Simulation summary

r²SCAN gives cubic spinel Zn2GeO4 in Fd-3m (no spin) a cell volume per atom of 10.3 A^3/atom. Experimentally, Zn2GeO4 (R-3) has a volume of 13.41 Å³/atom (diffraction). evGW0 from r2SCAN predicts that Hf2ON2 in P1 has an E_g^dir (evGW₀) of 3.57 eV. r2SCAN+rVV10 gives Ag2Ga intermetallic in P-3m1 (spin polarization neglected) a cell volume per atom of 16.6 A^3/atom. r2SCAN+rVV10 gives Cs2CaTe2 in Ibam a net magnetic moment μ of 0.00 μ_B/atom. G₀W₀@r2SCAN (with r2SCAN's spin-orbit coupling added) gives Be2GaAl5Si2N10 in P2_1 a calculated E_g^dir (G0W0+SOC) of 6.67 eV and a smallest vertical gap minus band gap by single-shot GW including spin-orbit effects of 0.00 eV. r²SCAN gives the sodium strontium nickel oxide NaSr6Ni3O12 in R32 a calculated smallest direct gap of 0.65 eV. the RPA on formation and cohesion (on r2SCAN's orbitals) gives CaF2 in P42/mnm a RPA energy of formation ΔE_f of -4.11 eV/atom and an E_coh (RPA) of 5.11 eV/atom. Experiment gives CaF2 (Fm-3m) a formation enthalpy of -1220 kJ/mol (298 K) and a cohesive energy of 1549 kJ/mol (atomization energy of the solid, per formula unit). r²SCAN gives the palladium gallium oxide PdGa2O3 in C2/m (remark: the magnetic order is undecided) a net magnetic moment μ of 0.07 μ_B/atom. r²SCAN predicts that the cobalt silicide Co3Si5 in Cmcm has a formation energy per atom of -0.39 eV/atom. r²SCAN gives the gold tin germanide AuSn5Ge in Cm a formation energy per atom of 0.14 eV/atom. r2SCAN+U gives WSiO3 in Pmma a largest local moment of 1.69 μ_B, a magnetization of 0.00 T and an energy of the lowest non-ferromagnetic order relative to the ferromagnetic state of -595.9 meV per magnetic atom. GGA-PBEsol gives U3Si in I4/mmm a cell volume per atom of 18.4 A^3/atom. In the lab, U3Si (Pm-3m) shows a volume of 20.52 Å³/atom (diffraction).